First-principles data

Within mBJ, GaAl2B2Sb5 [R3m] (-0.5% uniaxial strain along [0001]) is found to have a calculated band gap of 0.0 eV.
HfNb2C2 [Immm] was studied in r2SCAN+SOC, where its energy of formation equals -0.8 eV/atom.
Within PET-OMat-S (machine-learned potential), hexagonal Ta4Cr3 [P6/mmm, #191] is found to have a lowest optical phonon at the zone centre (negative if imaginary) of 99.06 cm⁻¹.
tetragonal MgZn2S2Se [I-4m2, #119] (shear strain of +2.25% between the [110] and [001] directions) was studied in DFT (r2SCAN), where its mean lattice thermal conductivity at 300 K equals 11.97 W/(m K), its lattice thermal conductivity across the c axis at 300 K equals 13.06 W/(m K) and its mean lattice thermal conductivity at 300 K with a single isotope of each element equals 12.38 W/(m K).
Within hybrid DFT (HSE06), monoclinic Sn2S3 [C2/m, #12] is found to have a density of states within about 0.4 eV of the Fermi level of 0.255 states/eV per atom.
orthorhombic NbPt2 [Immm, #71] (uniaxially strained by +1% along [010]) was studied in optB86b-vdW, where its volume equals 16 Å³/atom. In the lab, unstrained NbPt2 (Immm) shows a volume of 15.60 Å³/atom (diffraction).
MgBeSi2As4 [I-4] was studied in DFT (PBEsol), where its elastic Debye temperature equals 379.5 K.
orthorhombic InAl2As3 [Imm2, #44] ((001)-plane biaxial strain: -2.4%) was studied in PET-MAD-S 1.6 (machine-learned potential), where its volume equals 24 Å³/atom.
Within DFT (PBEsol), orthorhombic Ba3SiO [Imma, #74] is found to have a volume of 30 Å³/atom.
Within DFT (r2SCAN), Sr2CaGaN3 [P4/mmm] (+5.4% shear strain between [110] and [001]) (remark: doubtful) is found to have a lowest optical phonon at the zone centre (negative if imaginary) of 33.40 cm⁻¹.
orthorhombic Cu3Ni3Sn2 [Fmmm, #69] was studied in hybrid DFT (HSE06), where its bulk modulus equals 146 GPa.
Cu3Au-type VIr3 was studied in DFT (r2SCAN), where its phonon-limited resistivity at 300 K equals 11 μΩ cm.
Within OFR2, tetragonal SiTe2 [I-42d, #122] is found to have a calculated smallest direct gap of 1.570 eV.
Within DFT (LDA), CdZnO2 [P-4m2] is found to have a shear modulus (Hill average) of 25.59 GPa, a Young's modulus (Hill average) of 72.31 GPa, an elastic constant C11 of 186.7 GPa, an elastic constant C12 of 90.22 GPa, an elastic constant C13 of 132.5 GPa and an elastic constant C33 of 169.8 GPa.
rhombohedral Sc3GaO6 [R-3, #148] was studied in HLE16, where its mean electronic relative permittivity equals 4.214, its long-wavelength refractive index (mean over directions) equals 2.053 and its birefringence (extraordinary less ordinary index) equals -0.024.
Within DFT (PBEsol), orthorhombic RbKAuBi [Ama2, #40] is found to have a mean electron mass of 0.22 m_e.
Within HISS, orthorhombic ordered NaTa0.5Nb0.5O3 [Imm2, #44] is found to have a calculated band gap of 4.4 eV.
Within hybrid DFT (HSE06), Pb3SeTe2 [Immm] is found to have a volume of 33 Å³/atom.
Within DFT (r2SCAN), orthorhombic ordered Al0.25In0.25Ga0.5As0.75Sb0.25 [Amm2, #38] ((001)-plane biaxial strain: +4.5%) is found to have a longest distance from In to its first shell of neighbours of 2.732 Å and a strain normal to the (001) plane of -4.372 %.
tetragonal GaAl4As4Bi [I-4m2, #119] was studied in PET-OMat-S (machine-learned potential), where its volume equals 25 Å³/atom.
tetragonal LaIr2B2N [I4/mmm, #139] (uniaxially strained by -0.8% along [001]) was studied in optB88-vdW, where its density of states within about 0.2 eV of the Fermi level equals 0.160 states/eV per atom, its energy relative to the unstrained cell equals 0.516 meV/atom and its uniaxial stress, positive in tension equals -1.752 GPa.
Within DFT (r2SCAN), orthorhombic TiWPtCu [Pmmm, #47] is found to have a phonon-limited resistivity at 300 K of 16 μΩ cm.
Within DFT (r2SCAN), trigonal InGa4AlSb6 [P3m1, #156] (uniaxially strained by -1.5% along [11-20]) is found to have a volume of 30 Å³/atom.
Fr2ZnF5 [P4/mmm] (+1% uniaxial strain along [110]) was studied in DFT (PBEsol), where its volume equals 22 Å³/atom.
Within r2SCAN+D3(BJ), monoclinic Zr2PbGeS6Se2 [Cm, #8] (at 6 gigapascals) is found to have a longest distance from Ge to its first shell of neighbours of 2.479 Å and a change in volume of -13.33 %.
rhombohedral Ba2AuSb [R-3m, #166] was studied in DD-RSH-CAM, where its calculated smallest direct gap equals 1.234 eV.
Within DFT (PBEsol), B2CSe [I-42d] (on the lattice of B2CS) (remark: without LO-TO splitting) is found to have a top optical phonon of 1128 cm-1.
Within DFT (r2SCAN), Na2Rh [Fm-3m] is found to have a density of states within about 0.2 eV of the Fermi level of 1.924 states/eV per atom, a mean Fermi velocity of 1.051 10⁵ m/s, a spin polarisation near the Fermi level of -88.67 % and a largest spin moment on one atom of 0.862 μB.
tetragonal MnAlPb [I4mm, #107] was studied in DFT (r2SCAN) (remark: doubtful: it relaxed to a cell whose proportions differ from the given one's by over 8%), where its net moment equals 1.3 μB/atom.
Within EAM (force field), cubic Ni3PtAl8 [Pm-3m, #221] is found to have a volume of 17 Å³/atom.
tetragonal ordered Cd0.6Hg0.4Se [I-4m2, #119] was studied in HSE12, where its calculated smallest direct gap equals 0.991 eV.
Within hybrid DFT (HSE06), rhombohedral RbBa2AgBr6 [R3, #146] is found to have a calculated band gap of 4.5 eV.